Compound; Symmetry; Case; measured; Functional; Calculated band-gap energy [eV]
Ni2MnSb; Pm-3m; -3.6% biaxial strain in the (001) plane, other dimensions held; -; PBEsol; 0.0
carbon dioxide phase III; -; -; -; r2SCAN+D3(BJ); 7.3
MnFeRhGe; F-43m, No. 216; -1.6% equibiaxial strain in (111); -; HISS; 0.0
Cs₂VI₅Br; I4mm, No. 107; -; -; HSE06; 1.1
CuSO₄ (copper(II) sulfate); C2/c, No. 15; -; -; HSE06; 3.6
C7H5Br2NO2; P-1; +3% uniaxial strain along [001]; -; MN12-SX; 3.7
MnP-type nickel monosilicide; Pnma, No. 62; +1.8% shear deformation between [001] and [100]; unstrained NiSi (Pnma): band gap 0 eV (metallic, no gap); HSEsol; 0.0
La₂MoO₆; I-42m, No. 121; at 12 GPa; La2MoO6 (I-42m) at ambient pressure: band gap 3.65 eV (powder, absorption edge from reflection spectrum); r2SCANh; 4.6